Calculated properties

BiCdNa [F-43m, cubic]; LC-ωPBE; theoretical E_gap 3.0 eV
ordered Al0.25In0.75P [P-43m, cubic], under uniaxial strain of -3% in the [111] direction; DFT-PBEsol; theoretical Eg^dir 1.101 eV; vs experiment: Al0.25In0.75P (alloy, P63mc): band gap 2.05 eV (nanostructure, 300 K, cathodoluminescence)
tin selenide (SnSe) [Fmm2, orthorhombic], under 4 GPa pressure; rev-vdW-DF2; atomic volume 26 Å³/atom; vs experiment: SnSe (Fm-3m) at ambient pressure: volume 27.27 Å³/atom (diffraction)
copper(I) tetracyanoborate (CuBC4N4) [P-43m, cubic], +2.4% (111) biaxial strain; DFT (r2SCAN); cell length a 5.410 Å; volumetric mass density 1.875 g/cc; average nearest-neighbor distance 1.276 Å; shortest B nearest-neighbour distance 1.587 Å; longest B bond length in the first coordination shell 1.591 Å; strain perpendicular to the (111) plane -3.540 %; vs experiment: unstrained CuBC4N4 (P-43m): density 1.94 g/cm³ (experimental density, not X-ray); unstrained CuBC4N4 (P-43m): a = 5.431 Å (X-ray diffraction)
ordered AlP0.5As0.5 [P-4m2, tetragonal], under 2 GPa pressure; HSE12s; theoretical Eg^dir 2.072 eV
ordered Cd0.75Zn0.25O [P-43m, cubic], -1% (110) biaxial strain; MACE-MPA-0+D3(BJ) (machine-learned potential); lowest Γ-point phonon frequency excluding acoustic modes (imaginary reported as negative) 66.27 1/cm
I2OOs [Immm, orthorhombic]; HSE12s; theoretical E_gap 0.0 eV
SnGeCO6 [P312]; hybrid DFT (HSE06); ΔEf -0.7 eV/atom
Al6Ba2CuPd [R-3m, rhombohedral]; DFT (r2SCAN); N(E) within ~0.2 eV of EF 0.267 states/eV per atom
MoS5TeW2 [P3m1, trigonal]; PBEsol+DMFT; largest long-lived d-shell local moment in the paramagnetic state 0.064 Bohr magnetons; largest instantaneous d-shell magnetic moment 1.744 Bohr magnetons
Al2AsBi [I-42d, tetragonal]; r²SCAN+SOC (remark: doubtful: it includes the strain energy of another functional's geometry); ΔEf -0.3 eV/atom
AlMoSb [I4mm, tetragonal]; hybrid DFT (HSE06); N(E) within ~0.4 eV of EF 0.063 states/eV per atom